Q: What does PET-MAD-S 1.6+D3(BJ) (machine-learned potential) give for K₄Ag₂AsBi (space group #38)?
A: The lowest optical phonon frequency at Γ (imaginary shown as negative) is 56.34 cm^-1.

Q: What does r2SCAN+rVV10 give for Cr₂WMoN₄ (space group #156) (P3m1 atomic arrangement with 4% mixed pairs)?
A: The near-Fermi-level density of states (DOS, window half-width ≈ 0.4 eV) is 0.576 states/eV per atom.

Q: What does rigid-ion Morse (force field) give for cuprite Cu₂O (biaxial ε_∥ = +2.4%, (111) plane)?
A: The volume per atom is 13.2 A^3/atom.
When unstrained Cu2O (Pn-3m) is measured, the volume is 12.97 Å³/atom (diffraction).

Task: estimate the LAK result for SrSc₂TiO₆ (space group #155).
Answer: m_e* 1.18 m₀

Q: What does LDA give for SiGe (space group #164) (under uniaxial strain of -3% in the [0001] direction) (remark: without LO-TO splitting)?
A: The maximum zone-center phonon frequency (no LO-TO splitting) is 509 cm^-1.
When Si0.5Ge0.5 (diamond-type random alloy, Fd-3m) is measured, the highest zone-centre phonon is 490 cm⁻¹ (film, 300 K, Raman scattering).

Q: What does PBE give for TiSi₂O₆ (space group #5) (biaxial ε_∥ = -0.75%, (001) plane)?
A: The longest Ti bond length in the first coordination shell is 1.815 Å and the out-of-plane strain ε_⊥ for the (001) orientation is 0.194 %.

Q: What does PBEsol give for PbTi2SnS6 (space group P4/mmm)?
A: The volume per atom is 20.7 A^3/atom.

Q: What does PBEsol+D3(BJ)-ATM give for GeSiC₂ (space group #187) (under uniaxial strain of +0.5% in the [0001] direction)?
A: The lowest optical phonon frequency at Γ (imaginary shown as negative) is 51.70 cm^-1, the mean clamped-ion dielectric constant is 9.822 and the zero-frequency electronic refractive index (directional average) is 3.134.

Task: estimate the GFN1-xTB (tight binding) result for Mo3SnS8 (space group Imm2) (+2.25% biaxial strain in the (010) plane, other dimensions held).
Answer: near-Fermi-level density of states (DOS, window half-width ≈ 0.4 eV) 0.196 states/eV per atom

Q: What does vdW-DF2 give for rock-salt BaSe (space group #225)?
A: The m_e* is 0.39 m₀.

Q: What does PBEsol give for In₂Al₅AsSb₄P₂ (space group #8) (under uniaxial strain of -1% in the [100] direction)?
A: The hole eff. mass (directional harmonic avg.) is 0.276 m₀, the strain-induced change in total energy is 0.474 meV atom⁻¹ and the uniaxial stress (tension positive) is -0.563 GPa.

Q: What does r2SCAN give for Ni2Al (space group P-3m1) (+4.5% uniaxial strain along [11-20], other dimensions held)?
A: The near-Fermi-level density of states (DOS, window half-width ≈ 0.2 eV) is 0.616 states/eV per atom, the strain-induced change in total energy is 22.19 meV atom⁻¹ and the uniaxial stress (tension positive) is 13.28 GPa.

Task: estimate the PBEsol result for GaAlP₂ (space group #26) (under uniaxial strain of -1.2% in the [001] direction).
Answer: lattice parameter a 3.859 Å, b 6.677 Å, c-axis length 6.256 Å, mass density 3.269 g/cm³, mean nearest-neighbour (NN) spacing 2.354 Å and minimum first-shell distance around P 2.350 Å

Q: What does r2SCAN give for C15 TaV2 (space group Fd-3m) (+1% uniaxial strain along [001])?
A: The near-Fermi-level density of states (DOS, window half-width ≈ 0.2 eV) is 1.556 states/eV per atom, the strain-induced change in total energy is 0.509 meV atom⁻¹ and the uniaxial stress (tension positive) is 1.251 GPa.

Q: What does WC give for SnS2 (space group I-42d) (+1.2% biaxial strain in the (001) plane)?
A: The strain-induced change in total energy is -0.077 meV atom⁻¹ and the mean biaxial stress (tension positive) is 0.041 GPa.

Q: What does r2SCAN give for Pb3Sn2ZnTe6 (space group P4mm)?
A: The ΔE_f is -0.34 eV per atom.

Q: What does PET-MAD-S 1.6 (machine-learned potential) give for GeSiAs₂O (space group #9)?
A: The volume per atom is 20.8 A^3/atom.

Task: estimate the SCAN result for Mg₇Ti (space group #187) (biaxial ε_∥ = +1.5%, (0001) plane).
Answer: near-Fermi-level density of states (DOS, window half-width ≈ 0.2 eV) 0.437 states/eV per atom, spin polarization near E_F 16.95 % and maximum site-projected spin moment 1.419 Bohr magnetons

Task: estimate the r2SCAN result for Nb₄S₃Se₄Te (space group #156).
Answer: theoretical band-gap energy 0.00 eV

Q: What does r2SCAN+D3(BJ) give for bismuthinite (Bi₂S₃) (biaxial ε_∥ = +1.2%, (001) plane)?
A: The lattice parameter a is 11.49 Å, the b is 4.029 Å, the c-axis length is 10.98 Å, the mass density is 6.716 g/cm³, the mean nearest-neighbour (NN) spacing is 2.655 Å and the minimum first-shell distance around S is 2.604 Å.
Measurements on Bi2S3 (Pnma) find a = 11.345, b = 3.994, c = 11.193 Å (diffraction, on the paper's own axes). Measurements on unstrained Bi2S3 (Pnma) find a density of 6.73 g/cm³.

Q: What does r2SCAN give for GeSi₃O₈ (space group #10) (remark: doubtful: it includes the strain energy of another functional's geometry)?
A: The ΔE_f is -2.62 eV per atom.

Q: What does PET-OMat-S (machine-learned potential) give for InNbO4 (space group Cmmm) (+3.6% biaxial strain in the (010) plane)?
A: The volume per atom is 13.6 A^3/atom.
As measured, unstrained InNbO4 (P2/c) has a volume of 11.96 Å³/atom (diffraction).

Q: What does PBE give for K₆PAs (space group #187)?
A: The theoretical lowest direct band-gap energy E_dir is 0.223 eV.

Q: What does PBEsol give for TlAlF₄ (space group #123) (under uniaxial strain of +1.5% in the [001] direction)?
A: The mean clamped-ion dielectric constant is 2.818.

Q: What does PBEsol give for NaMnO₂ (space group #13) (biaxial ε_∥ = -0.8%, (010) plane)?
A: The longest Na bond length in the first coordination shell is 2.389 Å and the out-of-plane strain ε_⊥ for the (010) orientation is 0.453 %.

Q: What does LDA give for InAlN2 (space group P3m1) (-1.5% uniaxial strain along [0001])?
A: The theoretical lowest direct band-gap energy E_dir is 1.122 eV.
In experiments on Al0.5In0.5N (alloy, wurtzite, P63mc), the optical gap is 2.56 eV (film, sputtered on sapphire, degenerate n-type 10^20-10^21 cm-3, Burstein-Moss shifted).

Q: What does HSE06@PBE give for InGaAl2Sb4 (space group Cm) (-1% uniaxial strain along [001])?
A: The theoretical lowest direct band-gap energy E_dir is 1.080 eV.

Q: What does PET-OMAD-S (machine-learned potential) give for Ag2Bi (space group P6/mmm)?
A: The ΔE_f is 0.13 eV per atom.

Task: estimate the PBEsol result for W₃Pt (space group #221).
Answer: near-Fermi-level density of states (DOS, window half-width ≈ 0.2 eV) 0.742 states/eV per atom and average band velocity magnitude at E_F 6.304 10⁵ m/s

Q: What does HSE06 give for L12 Pd₃Sn (under uniaxial strain of +1% in the [111] direction)?
A: The theoretical band-gap energy is 0.00 eV.

Q: What does PBEsol give for LiBiO₃ (space group #167) (in the LiNbO₃ lattice)?
A: The lowest optical phonon frequency at Γ (imaginary shown as negative) is -260.2 cm^-1.

Q: What does PBEsol give for SnSiO4 (space group C2221) (remark: doubtful)?
A: The ΔE_f is -2.11 eV per atom.